{"compound": "trigonal ordered Si0.5Ge0.5", "space_group": "P3m1", "system": "indium atom occupying a silicon lattice site (site 2 of 4), on 1 of 16 sublattice sites", "method": "DFT (LDA)", "remark": "doubtful", "total spin moment per cell [μB]": 0.001, "maximum atom-resolved spin moment [μB]": 0.000}
{"compound": "diamond-cubic germanium", "space_group": "Fd-3m", "system": "(111)-oriented surface, slab thickness 19.7 Å, H-passivated", "method": "MACE-MPA-0 (machine-learned potential)", "surface energy γ relative to the bulk crystal and gas-phase H2 [J/m2]": 0.289}
{"compound": "L21 LaCu2In", "system": "neutral antisite indium on the lanthanum sublattice, 32-atom simulation cell, with respect to the elemental phases", "method": "DFT-PBEsol", "remark": "doubtful", "energy of formation [eV]": 1.35}
{"compound": "monoclinic ordered W0.25Mo0.75", "space_group": "C2/m", "system": "(100)-oriented surface, t_film = 8.9 Å", "method": "DFT-r2SCAN", "mean nearest-neighbour distance [Å]": 2.660, "vertical distance between the film's topmost and bottommost nuclei [Å]": 6.586, "minimum interatomic distance [Å]": 2.640}
{"compound": "Ga3AlAs4", "space_group": "Cm", "system": "(010) surface, 6.1 Å film", "expt.": "Ga0.75Al0.25As (alloy, F-43m): band gap = 1.81 eV (film, 300 K, direct, reflectivity)", "method": "HSE06@PBE", "computed electronic band gap [eV]": 0.92}
{"compound": "rhombohedral NaLaTe2", "space_group": "R-3m", "system": "(10-10)-oriented surface, t_film = 5.3 Å", "method": "vdW-DF-C09", "computed electronic band gap [eV]": 0.61}
{"compound": "monoclinic ordered RbLiSe0.5S0.5", "space_group": "P21/m", "system": "neutral interstitial selenium, 24-atom supercell", "method": "HSE06@PBE", "computed maximum gap around the Fermi energy [eV]": 3.381, "computed energy separation between the highest filled and lowest empty states [eV]": 3.381}
{"compound": "Al5InAs2P4", "space_group": "P1", "method": "DFT-PBEsol", "computed electronic band gap [eV]": 1.34}
{"compound": "ScInN2", "space_group": "P2/m", "system": "Si substituting for In (site 2 of 3), 25% Si", "method": "rev-vdW-DF2", "computed maximum gap around the Fermi energy [eV]": 1.055, "computed energy separation between the highest filled and lowest empty states [eV]": 0.000}
{"compound": "monoclinic ordered W0.5Mo0.5Se2", "space_group": "C2/m", "method": "PBE+D3(BJ)", "remark": "doubtful", "electron effective mass m* [mₑ]": 0.50}
{"compound": "monoclinic ordered CuIn0.5Al0.5O2", "space_group": "C2/m", "system": "(010)-oriented surface, t_film = 7.7 Å", "method": "DFT-PBE", "computed electronic band gap [eV]": 0.22}
{"compound": "monoclinic RuNiSi4", "space_group": "C2/m", "system": "(100)-oriented surface, t_film = 6.2 Å", "method": "DFT-PBEsol", "mean nearest-neighbour distance [Å]": 2.329, "vertical distance between the film's topmost and bottommost nuclei [Å]": 4.509, "minimum interatomic distance [Å]": 2.301}
{"compound": "Cs2AgAuI3Cl3", "space_group": "Fmm2", "method": "DFT-PBE", "calculated density [g cm⁻³]": 4.438, "mean nearest-neighbour distance [Å]": 2.803, "cell length a [Å]": 11.23, "cell length b [Å]": 12.55, "average distance from Ag to its 2 nearest neighbors [Å]": 2.657}
{"compound": "fcc cobalt", "expt.": "Co (cubic close-packed (fcc), nanocrystalline, Fm-3m): ordered moment = 1.8 μB (film, 21.6 nm, for Co, 300 K, SQUID magnetometry)", "method": "DFT (LDA)", "DOS within ~0.4 eV of E_F [states/eV per atom]": 1.307, "spin polarization near the Fermi level [%]": -41.64, "maximum atom-resolved spin moment [μB]": 1.568}
{"compound": "wurtzite gallium(III) phosphide", "system": "(11-20)-oriented surface, t_film = 3.8 Å", "expt.": "GaP (F-43m): surface energy = 0.94 J/m² ((110) face, fracture energy, fracture experiments)", "method": "SevenNet-l3i5 (machine-learned potential)", "surface energy σ [J/m2]": 0.54}
{"compound": "orthorhombic ordered Ga0.8Al0.2Sb", "space_group": "Imm2", "method": "PET-MAD-S 1.6 (machine-learned potential)", "minimum optical phonon frequency ω_min at the Γ point (imaginary modes negative) [1/cm]": 46.75}
{"compound": "rhombohedral ordered Sc0.6In0.4N", "space_group": "R-3m", "method": "SevenNet-0 (machine-learned potential)", "modulus of rigidity (Hill average) [GPa]": 80.45, "E_Hill [GPa]": 208.9, "c11 [GPa]": 297.6, "c12 [GPa]": 121.1, "c13 [GPa]": 103.9, "c33 [GPa]": 299.6}
{"compound": "tetragonal TiRhCoAl", "space_group": "P4mm", "method": "revPBE", "DOS within ~0.2 eV of E_F [states/eV per atom]": 0.608, "average v_F [10⁵ m/s]": 2.554}
{"compound": "LiOH", "system": "neutral H vacancy in a sheet, 24-atom cell", "method": "DFT-PBE", "total spin moment per cell [μB]": 1, "maximum atom-resolved spin moment [μB]": 0.720}
{"compound": "trigonal ordered GaTe0.5Se0.5", "space_group": "P3m1", "system": "isolated sheet, 3-layer-thick film", "method": "PBE0@PBE", "remark": "doubtful", "ionization potential (IP) [eV]": 6.00}
{"compound": "rhombohedral WSiC2", "space_group": "R3m", "method": "DFT-PBEsol", "remark": "doubtful: it includes the strain energy of another functional's geometry", "formation enthalpy [eV/atom]": 0.29}
{"compound": "tetragonal MgNi2O4", "space_group": "I41/a", "method": "DFT (LDA)", "remark": "doubtful", "DOS within ~0.4 eV of E_F [states/eV per atom]": 0.581, "spin polarization near the Fermi level [%]": 72.46, "maximum atom-resolved spin moment [μB]": 0.709}
{"compound": "rhombohedral GeBiSbTe4", "space_group": "R3m", "system": "isolated sheet, layer count 1", "method": "DFT (LDA)", "energy of cleavage [J/m2]": 0.34}
{"compound": "ordered W0.5Mo0.5TeS", "system": "isolated sheet", "method": "PET-OMat-S (machine-learned potential)", "ΔE_mix vs. isostructural 2D WMoTe4 and 2D WMoS4 [meV/atom]": -84.85}
{"compound": "rhombohedral RhCo", "space_group": "R-3m", "method": "DFT-PBEsol", "cell volume per atom [A^3/atom]": 12.2}
{"compound": "orthorhombic NbW3S8", "space_group": "Pmm2", "system": "neutral sulfur-site vacancy (site 3 of 4), 24-atom simulation cell, with respect to the elemental phases", "method": "PBE+D3(BJ)", "energy of formation [eV]": 3.34}
{"compound": "B3 aluminum antimonide", "system": "(110)-oriented surface, t_film = 8.7 Å", "method": "PBE+D3", "remark": "doubtful: it includes the strain energy of another functional's geometry", "surface energy σ [J/m2]": 0.73}
{"compound": "monoclinic HfZr2MoC4", "space_group": "Cm", "system": "(010)-oriented surface, t_film = 6.5 Å", "method": "DFT-PBE", "work function Φ [eV]": 3.59}
{"compound": "orthorhombic NbMo", "space_group": "Cmmm", "system": "(010)-oriented surface, t_film = 9.1 Å", "method": "DFT-PBEsol", "mean nearest-neighbour distance [Å]": 2.706, "vertical distance between the film's topmost and bottommost nuclei [Å]": 6.822, "minimum interatomic distance [Å]": 2.660}
{"compound": "bcc tantalum metal", "system": "(001)-oriented surface, t_film = 11.5 Å", "expt.": "Ta (Im-3m): mean surface energy = 2.5 J/m² (solid at melting point)", "method": "AM05", "remark": "doubtful: it includes the strain energy of another functional's geometry", "surface energy σ [J/m2]": 2.81}
{"compound": "Nb2Cr2CN", "space_group": "P4mm", "system": "(110) surface, 4.3 Å film", "method": "DFT-PBE", "remark": "doubtful", "DOS within ~0.2 eV of E_F [states/eV per atom]": 0.594}
{"compound": "orthorhombic ordered W0.75Mo0.25S2", "space_group": "Imm2", "system": "neutral sulfur-site vacancy (site 3 of 4), 24-atom simulation cell, with respect to the elemental phases", "method": "PET-OMat-S+D3(BJ) (machine-learned potential)", "energy of formation [eV]": 3.58}